DFT results

Within LAK, As2SSe2 [R-3m] (under uniaxial strain of +1.2% in the [11-20] direction) is found to have a mean electron mass of 0.18 m_e.

Within r2SCAN, MnCo4Pt [P2/m] (+4.5% strain along the [100] axis, no transverse cell relaxation) is found to have a density of states within about 0.2 eV of the Fermi level of 0.665 states/eV per atom, a spin polarisation near the Fermi level of -52.95 % and a largest spin moment on one atom of 3.640 μB.

Fe2In3 [P-3m1] was studied in HSE06, where its computed band gap equals 0.00 eV.

Within PET-OMAD-S (machine-learned potential), Y2Mn2Ga2B [C2/m] (ε_biax = -0.5% in the (100) plane) is found to have an energy relative to the unstrained cell of 0.610 meV/atom and a mean in-plane stress, positive in tension of -0.975 GPa.

Within LDA, HfFe2Ge [Fm-3m] (remark: without LO-TO splitting) is found to have a top optical phonon of 281 cm-1.

Within GFN1-xTB (tight binding), NbSeS [P-3m1] (ordered, space group P-3m1, 38% unlike pairs) is found to have a density of states within about 0.4 eV of the Fermi level of 0.989 states/eV per atom and an energy relative to the P-3m1 order with 25% unlike pairs of -24.01 meV/atom.

SrAsH [R3m] (ε_biax = -1.5% in the (0001) plane) was studied in r2SCAN+rVV10, where its computed band gap equals 0.83 eV.

Lu3Pb7 [Cmmm] was studied in PET-OMat-S (machine-learned potential), where its shear modulus (Hill average) equals 21.69 GPa, its Young's modulus (Hill average) equals 56.94 GPa, its Poisson's ratio (Hill average) equals 0.313, its longitudinal speed of sound in a polycrystal equals 2.625 km/s, its transverse speed of sound in a polycrystal equals 1.370 km/s and its elastic Debye temperature equals 149.6 K.

Within PET-MAD-S 1.6 (machine-learned potential), NaFeAlH6 [P312] (ε_biax = -1.5% in the (0001) plane) is found to have an energy relative to the unstrained cell of 2.349 meV/atom and a mean in-plane stress, positive in tension of -2.875 GPa.

Hf3Bi2Sb [Cmcm] was studied in PBEsol, where its energy of formation equals -0.39 eV/atom.

CaHF [Pmmn] was studied in PBEsol, where its hole mass (harmonic mean over directions) equals 0.776 m_e and its median energy of the optical transitions equals 8.473 eV.

Within optB88-vdW, Hf3PN [Cmcm] is found to have a computed band gap of 0.00 eV.

InGeS3 [C2/m] (at 1.5 GPa) was studied in SOGGA, where its computed band gap equals 0.61 eV.

PdPtAgZn [I4/mmm] was studied in LDA, where its computed band gap equals 0.00 eV.

RhTeBr [P3m1] was studied in vdW-DF2 (remark: without LO-TO splitting), where its top optical phonon equals 215 cm-1.

Within PBEsol, Ca2La2Pd2CuAg [Cm] (at 1.5 GPa) is found to have a volume of 23.7 Å³/atom.

CaIrAlO6 [P-31c] (lattice fixed to that of BaIrAlO6) was studied in PBEsol0 (remark: doubtful), where its computed smallest direct gap equals 0.736 eV.

Na2O [Fd-3m] was studied in PET-OMAD-S+D3(BJ) (machine-learned potential), where its volume equals 40.0 Å³/atom. Measurements on Na2O (Fm-3m) find a volume of 14.25 Å³/atom (diffraction).

Within PBEsol, Fe5Si [P-3m1] (-1% biaxial strain in the (0001) plane) is found to have a volume of 10.6 Å³/atom.

Within HSE06, Sr2HfSnSe6 [P4mm] (remark: doubtful: it includes the strain energy of another functional's geometry) is found to have an energy of formation of -1.20 eV/atom.

La2Pd2AlInGa4 [Pmm2] was studied in r2SCAN, where its density equals 7.271 g/cm³, its mean distance to the nearest neighbour equals 2.660 Å, its lattice constant a equals 4.367 Å, its lattice constant b equals 4.379 Å, its lattice constant c equals 10.88 Å and its mean distance from the Pd site to its 5 nearest neighbours equals 2.535 Å.

Within PBEsol, B2 RuAl is found to have a density of states within about 0.2 eV of the Fermi level of 0.781 states/eV per atom and a mean Fermi velocity of 5.649 10⁵ m/s.

Ni2MnTaO6 [R3] was studied in OFR2, where its density of states within about 0.2 eV of the Fermi level equals 0.346 states/eV per atom, its spin polarisation near the Fermi level equals 100 % and its largest spin moment on one atom equals 3.614 μB.

Sr2NiSeO6 [I4/m] was studied in r2SCAN+rVV10 (remark: not the ground state), where its largest spin moment on one atom equals 1.675 μB.

Fe7Pb7F34 [C2/m] was studied in r2SCAN (remark: not the ground state), where its net moment equals 0.71 μB/atom.

Within PBEsol+SOC, TaV5Rh2 [P-4m2] (ε_biax = +2% in the (001) plane) (remark: doubtful: the average over energy may be far from the value at the Fermi level itself, and can even change the other way) is found to have a density of states within about 0.2 eV of the Fermi level of 0.872 states/eV per atom.

Within r2SCAN, Sc2AuTl [P4/mmm] is found to have a bulk modulus of 88 GPa.

Cu4O3 [I41/amd] was studied in r2SCAN, where its lattice constant a equals 5.811 Å, its lattice constant c equals 9.877 Å, its density equals 6.018 g/cm³ and its mean distance to the nearest neighbour equals 1.865 Å. As measured, it has a = 5.837, c = 9.932 Å (diffraction) and a density of 6.04 g/cm³ (paramelaconite, tetragonal).

AuZn2Pd [P4/mmm] was studied in TM, where its volume equals 14.5 Å³/atom.

Within PBEsol, PuZn2 [P6/mmm] is found to have a volume of 17.6 Å³/atom. Experiment gives PuZn2 (Fd-3m) a volume of 19.47 Å³/atom (diffraction).

Within PET-OMat-S (machine-learned potential), K2SnHfSe4 [P-1] is found to have a volume of 28.4 Å³/atom.

Within r2SCAN, Li4RhAg3 [R-3m] is found to have an elastic constant C33 of 114.3 GPa, an elastic constant C44 of 15.10 GPa, a Poisson's ratio (Hill average) of 0.378, a longitudinal speed of sound in a polycrystal of 3.497 km/s, a transverse speed of sound in a polycrystal of 1.551 km/s and an elastic Debye temperature of 215.1 K.